First-principles data

Formula & Symmetry & Case & Theory & Remark & Average volume per atom [A^3/atom] & experiment \\
\hline
CCu$_4$O$_6$Si & C2 & 2 GPa & PET-OMat-S (machine-learned potential) & - & 14.0 & - \\
GaInP$_2$ & Pmn2$_1$ & under biaxial strain of -1.5% in the (001) plane & MACE-MPA-0 (machine-learned potential) & - & 23.4 & - \\
CaLaO$_6$Ti$_2$ & Fm$\bar{3}$m & - & MACE-MPA-0 (machine-learned potential) & - & 12.1 & - \\
AuCu$_4$In$_3$ & P$\bar{6}$m2 & 5 GPa & DFT-PBEsol & - & 16.2 & - \\
Fe$_2$H$_3$O$_9$P$_3$ & P6$_3$/m & - & r²SCAN+rVV10 & not the ground state & 11.7 & volume 12.07 Å³/atom (293 K, diffraction) \\
Pd$_2$Sn$_2$TiZr & P$\bar{4}$m2 & 6 GPa & DFT-r2SCAN & - & 19.7 & - \\
SnGeO4 & Pmn21 & - & SevenNet-0+D3(BJ) (machine-learned potential) & - & 11.0 & - \\
Pb2FeTaO6 & Fm-3m & +1% uniaxial strain along [111] & SevenNet-l3i5 (machine-learned potential) & not the ground state & 13.2 & - \\
O$_2$SnZn & P4mm & - & PBE+D3(BJ) & - & 16.8 & - \\
Hg$_2$SeTe & R3m & - & DFT-PBEsol & - & 32.6 & - \\
1T-PtSe2 & P-3m1 & - & DFT (LDA) & - & 19.2 & volume 20.18 Å³/atom (diffraction) \\
As$_2$HgNiO$_7$ & C2/c & - & PBE+U & - & 15.1 & - \\
Ni$_3$P$_2$Pt$_3$ & P$\bar{4}$m2 & - & PET-OMat-S (machine-learned potential) & - & 13.2 & - \\
Na2S3 & Cmc21 & - & PBE+D3 & - & 20.9 & - \\
CGe$_2$Si$_2$Sn & I$\bar{4}$m2 & under biaxial strain of -0.8% in the (001) plane & DFT-PBEsol & - & 18.8 & - \\
α-CsI$_3$Pb & Pm$\bar{3}$m & 4 GPa & PBE+D3(BJ) & - & 43.5 & CsI3Pb (Pnma) at ambient pressure: volume 44.51 Å³/atom (295 K, diffraction) \\
GaN$_8$Sc$_5$Y$_2$ & P4/mmm & - & DFT-r2SCAN & - & 12.1 & - \\
Sn$_2$Ti$_2$Zn$_2$Zr & Fmmm & - & PET-MAD-S 1.6 (machine-learned potential) & - & 18.4 & - \\
AsCdTe$_3$ & C2/m & under biaxial strain of -2% in the (001) plane & PBE+D3(BJ) & - & 29.8 & - \\
NbO$_7$Y$_3$ & Cmcm & - & MACE-MPA-0+D3(BJ) (machine-learned potential) & - & 13.2 & - \\
Cu$_9$InSn$_2$ & P2 & - & DFT-PBEsol & - & 13.9 & - \\
Zn2SSe & P3m1 & - & DFT-r2SCAN & - & 21.1 & - \\
NaMo6Se8 & R-3 & - & GFN1-xTB (tight binding) & - & 20.2 & volume 20.66 Å³/atom (300 K, diffraction) \\
BiIn & P4/nmm & [001] axis strained uniaxially by +2.4% & PET-OMat-S (machine-learned potential) & - & 31.7 & unstrained BiIn (P4/nmm): volume 29.88 Å³/atom (diffraction) \\